gray selenium (Se) | PBE+D3(BJ) | lattice constant a 4.058 Å | lattice constant c 5.137 Å [expt.: a = 4.368, c = 4.958 Å (trigonal chain structure, x-ray diffraction)]
Pd2GeSi (space group Pmn21), (100) surface, 5.2 Å film | DFT-PBEsol | work function 4.6 eV
NbWTe₄ (space group Pmn2₁, No. 31), 2D form, 4 layers | DFT (LDA) | cleavage energy 0.4 J/m2
ordered Ge<sub>0.25</sub>Si<sub>0.75</sub> (space group P-6m2, no. 187) | DFT-r2SCAN | lattice constant a 3.867 Å | lattice constant c 12.79 Å
gamma-Si<sub>3</sub>N<sub>4</sub> (space group Fd-3m, no. 227), Ge at the Si position (6-fold site), sublattice concentration 1/12 | AM05 (remark: doubtful: it includes the strain energy of another functional's geometry) | substitution energy 2.9 eV
Hf<sub>3</sub>TaS<sub>3</sub>Se<sub>5</sub>, Cl at the S position (site 3 of 3) in a sheet, x_Cl = 16.7% | DFT (LDA) | work function 5.1 eV
Cu2SnS3 (space group Cc), (010) surface, 11.4 Å film | DFT-PBEsol | mean distance to the nearest neighbour 2.283 Å | distance between the film's outermost nuclei 9.885 Å | shortest distance between two atoms 2.200 Å
α-NaVO<sub>3</sub> (space group C2/c, no. 15), (001) surface plane, 8.3 Å thick | DFT-PBEsol | surface energy 0.4 J/m2